Calculated properties

Compound	Space group	Case	Theory	Result	experiment
monoclinic Sn₇Au₆Si₃P₁₂	C2	-	r²SCAN+rVV10	net moment 0.0 μB/atom	-
monoclinic BaTh₂GeNb₂O₁₂	C2/c	-	r²SCAN	density 7.02 g/cm³; energy above competing phases 44 meV/atom; cohesive energy 6.82 eV/atom	-
cubic Al₄CuBSe₈	F4̄3m	(210) slab	r²SCAN	surface energy 0.1 J/m2	-
orthorhombic VTiB₂	Amm2	-	PBEsol	phonon-limited resistivity at 300 K 13 μΩ cm	-
trigonal Al₅ScN₅	P3m1	-	r²SCAN	shear modulus 120 GPa; Young's modulus 294 GPa	-
rhombohedral Bi₄SnAs₃	R3m	-	r²SCAN	root-mean-square Fermi velocity 6.13 10⁵ m/s	-
spinel Cd₂SiO₄	-	-	HSE06	calculated least direct gap 2.88 eV	-
Pt4Ge3As2Te3	R3	-	r²SCAN+rVV10	shear modulus 80 GPa; Young's modulus 199 GPa	-
cubic AuCsBr₃	Pm3̄m	-	rev-vdW-DF2	volume 31 Å³/atom	-
Ag2ZnGeS4	I-42m	-	r²SCAN	energy of formation -0.5 eV/atom	Ag2ZnGeS4 (phase not stated): formation enthalpy = -449.2 kJ/mol (298 K)
orthorhombic PtMnCdCuO₆	Pmmm	temperature: 300	r²SCAN+rVV10	share of the heat-carrying phonons' scattering that is by four-phonon collisions at 300 K by the Boltzmann equation in r2SCAN 6.1 %; free path beyond which half of the heat is carried at 300 K by the Boltzmann equation in r2SCAN 68.5 nm	-
monoclinic CoFeO₄H₂	C2/m	-	r²SCAN+rVV10	volume 8 Å³/atom	-
rutile SnO2	P42/mnm	temperature: 300	r²SCAN	lattice thermal conductivity in its best direction at 300 K by the Boltzmann equation in r2SCAN 59.81 W/(m K); mean lattice thermal conductivity with one isotope of each element at 300 K by the Boltzmann equation in r2SCAN 48.69 W/(m K); share of the heat-carrying phonons' scattering that is by four-phonon collisions at 300 K by the Boltzmann equation in r2SCAN 3.9 %; free path beyond which half of the heat is carried at 300 K by the Boltzmann equation in r2SCAN 80.1 nm; lattice thermal conductivity along a at 300 K by the Boltzmann equation in r2SCAN 39.21 W/(m K); lattice thermal conductivity along b at 300 K by the Boltzmann equation in r2SCAN 39.21 W/(m K)	thermal conductivity = 55 W/(m K) (rutile, in the basal plane)
Rb2GaAlSn4	Cc	-	r²SCAN	energy of formation -0.2 eV/atom	-
trigonal Hf₃Sc₂N₄	P3̄m1	-	r²SCAN	energy of formation -1.9 eV/atom	-
orthorhombic SnCaO₃	Pnma	-	r²SCAN	lattice thermal conductivity along a at 300 K by the Boltzmann equation in r2SCAN 6.59 W/(m K); lattice thermal conductivity along b at 300 K by the Boltzmann equation in r2SCAN 7.02 W/(m K); lattice thermal conductivity along c at 300 K by the Boltzmann equation in r2SCAN 6.90 W/(m K); free path beyond which half of the heat is carried at 300 K by the Boltzmann equation in r2SCAN 33.4 nm; mean lattice thermal conductivity with one isotope of each element at 300 K by the Boltzmann equation in r2SCAN 6.90 W/(m K); share of the heat-carrying phonons' scattering that is by four-phonon collisions at 300 K by the Boltzmann equation in r2SCAN 13.1 %	thermal conductivity = 0.03 W/(cm K) (337.4 K, specimen density 5.08 g/cm3, 0.57% water absorption, second run)
TiSn3O8	Pc	-	r²SCAN	volume 12 Å³/atom	-
orthorhombic HfSr₂Se₄	Pbam	(121) slab	r²SCAN+rVV10	surface energy 0.7 J/m2	-
monoclinic Nb₃IrGa₂O₁₂	P2₁/c	-	r²SCAN	electronic permittivity 6.94; lowest optical vibration -155 cm⁻¹; highest vibration at Γ, with the longitudinal shift 830 cm⁻¹; largest principal refractive index 2.79; largest principal Born charge of Nb 11.01 e	-
spinel Ti₂LiO₄	-	-	r²SCAN	shear modulus 74 GPa; Young's modulus 189 GPa	-
monoclinic SnMgLa₂O₆	P2₁/c	-	HSE06	energy of formation -2.9 eV/atom	-
cubic GeTe	-	-	r²SCAN+rVV10	shear modulus 48 GPa; Young's modulus 111 GPa	GeTe (R3m): shear modulus = 23.4 GPa (ultrasonic pulse-echo time of flight), Young's modulus = 50.9 GPa (resonant ultrasound spectroscopy at room temperature)
orthorhombic SnGaLaO₅	Pbam	(100) slab	r²SCAN	surface energy 1.1 J/m2	-
MnAlSi	I4mm	-	r²SCAN	lattice thermal conductivity in its best direction at 300 K by the Boltzmann equation in r2SCAN 37.38 W/(m K)	-
trigonal Sn₂CaBaTe₂O₁₂	P312	-	Boltzmann equation in r²SCAN	share of the lattice thermal conductivity that is tunnelling between modes at 300 K by the Boltzmann equation in r2SCAN 7.01 %; ratio of the lattice thermal conductivity in r2SCAN at 300 K in the best direction to that in the worst 3.1; lattice thermal conductivity in r2SCAN at 300 K in the worst direction 2.13 W/(m K); mean width of the phonons, as a share of their frequency, in r2SCAN at 300 K 1.0 %; mean lattice thermal conductivity at 300 K by the Boltzmann equation in r2SCAN 5.17 W/(m K)	-
Cu2AlO3	Pmmn	-	r²SCAN+U+rVV10	volume 11 Å³/atom	-
orthorhombic Bi₂NbRb₇Sb₂	Pmn2₁	-	r²SCAN+rVV10	net moment 0.0 μB/atom	-
RaLa2Al2O7	I4/mmm	temperature: 300	r²SCAN	lattice thermal conductivity in its best direction at 300 K by the Boltzmann equation in r2SCAN 5.80 W/(m K); mean lattice thermal conductivity with one isotope of each element at 300 K by the Boltzmann equation in r2SCAN 5.31 W/(m K); share of the heat-carrying phonons' scattering that is by four-phonon collisions at 300 K by the Boltzmann equation in r2SCAN 15.7 %; free path beyond which half of the heat is carried at 300 K by the Boltzmann equation in r2SCAN 52.2 nm; lattice thermal conductivity along a at 300 K by the Boltzmann equation in r2SCAN 5.80 W/(m K); lattice thermal conductivity along b at 300 K by the Boltzmann equation in r2SCAN 5.80 W/(m K)	-
K2MgH4	I4/mmm	-	HSE06	calculated band gap 4.6 eV	-
Ca2Ga2O5	Pbca	-	AMSET (on r²SCAN's bands)	mobility of electrons in the photodiode 54.3 cm²/(V s); mobility of holes in the photodiode 1.2 cm²/(V s)	-
monoclinic Mg₂Y₂NaAsS₄	C2/m	-	r²SCAN	net moment 0.0 μB/atom	-
rock-salt SnP	Fm-3m	-	r²SCAN	density 5.80 g/cm³; energy above competing phases 56 meV/atom; states at Fermi level 0.30 per eV per atom	density = 5.86 g/cm³ (NaCl type, high-pressure phase quenched to ambient, powder X-ray diffraction)